Q: What does B3LYP give for orthorhombic lithium ferrophosphate (LiFePO4) in Pnma, #62?
A: The ΔH_f is -2.33 eV/atom.
In the lab, it shows a formation enthalpy of -1616 kJ/mol (triphylite, 298 K).

Q: What does BLYP give for rhombohedral AgAsSe2 in R-3m, #166?
A: The ΔH_f is -0.01 eV/atom.
When AgAsSe2 (phase not stated) is measured, the formation enthalpy is -54.4 kJ/mol (298 K, EMF).

Q: What does HSE06+D3 give for chalcopyrite silver aluminium telluride?
A: The ΔH_f is -0.39 eV/atom.

Q: What does DFT-r2SCAN give for topaz-OH (Al2SiO6H2) in Pnma, #62?
A: The ΔH_f is -2.61 eV/atom.

Q: What does PET-OMat (a learned potential that was trained on PBE), at its own relaxed structure and not DFT's give for Ni3Sn-type lanthanum trialuminide?
A: The ΔH_f is -0.45 eV/atom.
In experiments on it, the formation enthalpy is -176 kJ/mol, or -0.456 eV/atom (powder, direct calorimetry).

Task: estimate the optB88-vdW result for monoclinic Zn2MoO7Se in P2_1, #4.
Answer: ΔH_f -1.65 eV/atom

Task: estimate the optB88-vdW result for tetragonal dicobalt boride (Co2B) in I4/mcm, #140.
Answer: ΔH_f -0.20 eV/atom

Task: estimate the DFT-r2SCAN result for tetragonal Au2Y in I4/mmm, #139.
Answer: ΔH_f -0.92 eV/atom
In the lab, it shows a formation enthalpy of -253.8 kJ/mol (high-temperature direct synthesis calorimetry).

Task: estimate the AM05 result for c-boron monophosphide.
Answer: ΔH_f -0.43 eV/atom
Experiment gives BP (F-43m) a formation enthalpy of -115 kJ/mol (give or take 0.024, from β-rhombohedral boron and white phosphorus, at 298 K, by fluorine combustion calorimetry).

Task: estimate the vdW-DF2 result for L12 Rh3Zr.
Answer: ΔH_f -0.71 eV/atom

Q: What does r2SCAN0 give for orthorhombic silver niobium oxide (AgNbO3) in Pbcm, #57?
A: The ΔH_f is -2.13 eV/atom.

Q: What does rev-vdW-DF2 give for AlB2-type erbium disilicide?
A: The ΔH_f is -0.50 eV/atom.

Q: What does PBE+D3 give for V2CAs MAX phase?
A: The ΔH_f is -0.60 eV/atom.

Task: estimate the DFT-r2SCAN result for monoclinic Nb2K3AsSe11 in Cc, #9.
Answer: ΔH_f -0.86 eV/atom

Q: What does MS2 give for orthorhombic NaB15 in Imma, #74?
A: The ΔH_f is -0.07 eV/atom.

Q: What does DFT-PBEsol give for tetrahedrite Cu12Sb4S13?
A: The ΔH_f is -0.25 eV/atom.
When it is measured, the formation enthalpy is -929.8 kJ/mol, or -0.3323 eV/atom (powder, 298 K, EMF with a Cu+ solid electrolyte).

Task: estimate the r2SCAN+rVV10 result for cubic ordered Ba0.5Sr0.5TiO3 in Fm-3m, #225.
Answer: ΔH_f -3.50 eV/atom

Q: What does DFT (LDA) give for orthorhombic AlPd2 in Pnma, #62?
A: The ΔH_f is -0.87 eV/atom.

Q: What does r2SCAN+rVV10 give for orthopyroxene-type manganese metagermanate?
A: The ΔH_f is -1.93 eV/atom.

Task: estimate the vdW-DF-cx result for zero-dimensional perovskite Cs4PbBr6 in R-3c.
Answer: ΔH_f -1.63 eV/atom

Q: What does revPBE give for orthorhombic PdAg2O2 in Immm, #71?
A: The ΔH_f is -0.11 eV/atom.

Q: What does vdW-DF3-opt2 give for PbF2 in Fm-3m?
A: The ΔH_f is -2.47 eV/atom.
As measured, it has a formation enthalpy of -161.6 kcal/mol (β, 298 K).

Task: estimate the RPBE result for B2 CoHf in Pm-3m, #221.
Answer: ΔH_f -0.38 eV/atom
In experiments on it, the formation enthalpy is -95 kJ/mol (experimental value quoted from Guo and Kleppa).

Task: estimate the DFT-r2SCAN result for cubic Cr2Ca3Si3O12 in Ia-3d, #230.
Answer: ΔH_f -3.09 eV/atom
As measured, it has a formation enthalpy of -6034.6 kJ/mol (uvarovite, 298 K).